Simulation summary

Compound	Space group	System	measured	Method	Result
ZrN	Fm-3m	on the lattice of TiN	unstrained ZrN (B1, Fm-3m): Debye temperature = 515 K (calorimetric, computed per mole of metal atoms, not per mole of all atoms, low-temperature specific heat)	r2SCAN	stiffness matrix element C44 131.0 GPa; Poisson's ratio (Hill) 0.327; vL (polycrystal) 10.38 km/s; shear sound speed (polycrystalline) 5.269 km/s; Debye temperature from elastic constants 829.4 K
half-Heusler ScNiBi	-	-	a = 6.182 Å (powder XRD)	PBEsol	a 6.167 Å; mass density 8.854 g/cm³; ⟨dNN⟩ 2.670 Å